Simulation summary

[PBE+SOC] tantalum disilicide, thin film exposing the (001) face, ca. 8 Å thick (remark: doubtful): electronic density of states at the Fermi level N(E_F) = 0.377 states/eV per atom
[PET-OMat-S (machine-learned potential)] tetragonal ordered Hf0.2Zr0.8N (I4/m): lowest zone-center optical phonon frequency (negative if imaginary) = 126.7 cm^-1
[MACE-MPA-0 (machine-learned potential)] hexagonal titanium dioxide (P6_222): volume = 20 Å3/atom; vs experiment: TiO2 (P42/mnm): volume = 10.41 Å³/atom (diffraction)
[GGA-PBEsol] pyrite cobalt disulfide(001), 5.4-Å-thick slab: largest local magnetic moment (spin contribution) = 0.798 μ_B
[WC] tetragonal SrCa2PbO (P4/mmm): heat of formation = -1.7 eV/atom
[GGA-PBEsol] GaAlAsSb (P3m1): lattice constant a = 4.180 Å, c = 6.875 Å
[PET-MAD-S 1.6 (machine-learned potential)] monoclinic Ta2NbTe6(010) (C2/m), 3.6-Å-thick slab: specific surface energy = 0.4 J m-2
[GGA-PBEsol] tetragonal SrSnP(100) (P4/nmm), 10.8-Å-thick slab: work function φ = 3.6 eV
[HSE06@PBE] orthorhombic Ga3As2Sb (Imm2): calculated electronic band gap = 0.8 eV
[SevenNet-l3i5 (machine-learned potential)] rhombohedral ordered Ge0.125Si0.875 (R3), substitutional P on the Si site (site 1 of 3), in-plane biaxial strain of -1.5%, (0001) orientation (pseudocubic {111}), 1-in-28 substitution: energy of substitution = -0.5 eV
[r²SCAN] ScInN2 (Pmm2), C substituting for N (site 5 of 6), 8.33% C: lattice constant a = 3.251 Å, b = 4.642 Å, c = 9.709 Å, average distance from the dopant site to its 6 nearest neighbors = 2.322 Å, change in cell volume per atom = 0.978 %
[r²SCAN] orthorhombic gold(III) oxide(010) (Fdd2), 12.8-Å-thick slab: calculated electronic band gap = 0.4 eV
[GGA-PBEsol] cubic Sr2CoH6(111) (Fm-3m), 4.3-Å-thick slab (remark: doubtful: it includes the strain energy of another functional's geometry): specific surface energy = 0.6 J m-2
[GGA-PBEsol] WMoSi4 (P2): lattice constant a = 6.592 Å, b = 4.582 Å, c = 7.935 Å
[GGA-PBE] In5GaTe6, sheet: electron affinity (EA) = 3.8 eV
[GGA-PBEsol] cubic Ta5In3 (Im-3m): volume = 18 Å3/atom